DFT-PBE predicts that ordered Ga0.5Al0.5Sb in Pmc21 (shear strain of +3.6% between the [100] and [010] directions) has a lowest Γ-point phonon frequency excluding acoustic modes (imaginary reported as negative) of 41.11 cm^-1.
PET-OMAD-S (machine-learned potential) gives BiZnK4As in R3m a formation energy of -0.4 eV/atom.
DFT-PBE predicts that CoRh6Mn in P-6m2 (under uniaxial strain of -3.6% in the [1-100] direction) has an a of 5.276 Å, a cell length c of 4.338 Å, a ρ of 11.34 g/cm^3, a mean distance to the closest neighbouring atom of 2.621 Å, a shortest Mn nearest-neighbour distance of 2.637 Å and a maximum first-shell Mn–neighbour separation r_max of 2.738 Å.
DFT-r2SCAN predicts that Ti2ZrBa3O9 in Cmm2 ((100) biaxial strain, ε = -0.8%) has a conduction-band effective mass of 0.68 m_0.
GW (G0W0@PBE) gives GaN (gallium mononitride) in P63/mmc a calculated VBM–CBM gap of 2.2 eV. Measurements on GaN (P63mc) find a band gap of 3.3 eV (0 K, direct).
PET-OMat-S (machine-learned potential) predicts that Ru2GeSi in P21/m has a formation energy of -0.4 eV/atom.
DFT-PBEsol gives MnTi2Ca2O8 in C2/m ((001) biaxial strain, ε = -1%) a V/N of 12 Å³ per atom.
DFT-r2SCAN predicts that AlIn2Sb3 in I-4m2 ((001) biaxial strain, ε = -0.5%) has a V/N of 33 Å³ per atom.
PET-OMAD-S (machine-learned potential) predicts that TiTa2Nb2N5 in R3m (at 4 GPa) has a V/N of 10 Å³ per atom.
HSE06@PBE gives SnZrPb2O6 in P4mm a calculated VBM–CBM gap of 3.5 eV.
DFT-PBE predicts that PdRuGe2 in P21 ((001) biaxial strain, ε = -1.2%) has a V/N of 15 Å³ per atom.
HSE06@PBE gives hexagonal lanthanum sesquioxide in P-3m1 ((0001) biaxial strain, ε = +1.6%) a calculated minimum vertical band gap of 5.881 eV. In experiments on La2O3 (C-form, Ia-3), the optical gap is 5.6 eV (film, onset of strong absorption, UV absorption edge).
DFT-PBEsol gives Fe2Co in Fmmm a V/N of 11 Å³ per atom.
DFT (LDA) predicts that SnSiO4 in P2 has a calculated VBM–CBM gap of 2.6 eV.
DFT-PBEsol predicts that ordered NaMnAs0.5Sb0.5 in P4mm ((001) biaxial strain, ε = -2.25%) has a magnetization M of 0.0 μ_B/atom.
r2SCAN+rVV10 gives SnCdRh2 in Fm-3m (under 5 GPa) a density of states within about 0.2 eV of the Fermi energy of 0.554 states/eV per atom and an avg. Fermi velocity v_F of 4.075 10⁵ m/s.
HSE06@PBE predicts that CaSrZr2O6 in Amm2 has a calculated minimum vertical band gap of 5.866 eV.
revTPSS predicts that BiAuH4 in Cmmm has a calculated VBM–CBM gap of 0.0 eV.
DFT-PBEsol gives FeSb2 (iron diantimonide) in Pnnm (remark: doubtful) a density of states within about 0.4 eV of the Fermi energy of 0.667 states/eV per atom and a spin polarization near the Fermi level of -57.38 %.
r2SCAN+D3(BJ) gives ScAlGa2N4 in Pm (remark: doubtful: it includes the strain energy of another functional's geometry) a formation energy of -1.2 eV/atom.
r2SCAN+SOC gives HfZrN2 in P-6m2 a calculated VBM–CBM gap of 0.0 eV.
DFT-PBEsol predicts that In2Pd2AuNi in P3m1 has a ρ of 12.11 g/cm^3, a mean distance to the closest neighbouring atom of 2.677 Å, an a of 4.463 Å, a cell length c of 5.547 Å and an avg. NN distance at the Pd site (14 neighbors) of 2.932 Å.
DFT-r2SCAN gives CoSc2Sr2O6 in Cmce a maximum site-projected spin moment of 2.410 μ_B.
DFT (LDA) predicts that ScBN2 in Cmm2 has a density of states within about 0.2 eV of the Fermi energy of 0.241 states/eV per atom and an avg. Fermi velocity v_F of 3.223 10⁵ m/s.
DFT-PBE gives GaScO3 in R3c (under 2.5 GPa) a ΔV/V of -1.425 %.
DFT (LDA) gives PbTiO3 (lead(II) titanate) in Amm2 ((001) biaxial strain, ε = +1%) a calculated VBM–CBM gap of 2.2 eV.
PET-MAD-S 1.6 (machine-learned potential) predicts that Ga2InN3 in Cm (under uniaxial strain of -3% in the [010] direction) has a strain energy E_s of 8.539 meV/atom and a uniaxial tensile stress (negative in compression) of -7.378 GPa.
DFT-r2SCAN gives Au2ZnHfS4 in I-42m a calculated VBM–CBM gap of 1.3 eV.
mBJ predicts that m-lithium zirconium oxide has a conduction-band effective mass of 1.00 m_0.
DFT-PBEsol gives Ni2Ir3Ru in P3m1 an a of 2.684 Å, a cell length c of 12.45 Å, a ρ of 17.00 g/cm^3 and a mean distance to the closest neighbouring atom of 2.547 Å.
rev-vdW-DF2 predicts that Si3C2Ge in P3m1 has a density of states within about 0.4 eV of the Fermi energy of 0.226 states/eV per atom.
optB88-vdW gives ordered Ga0.75Al0.25N in P-43m (under uniaxial strain of +0.5% in the [111] direction) a calculated minimum vertical band gap of 2.358 eV. Measurements on Ga0.75Al0.25N (alloy, P63mc) find a band gap of 3.95 eV (film, 106 nm, 300 K, spectroscopic ellipsometry).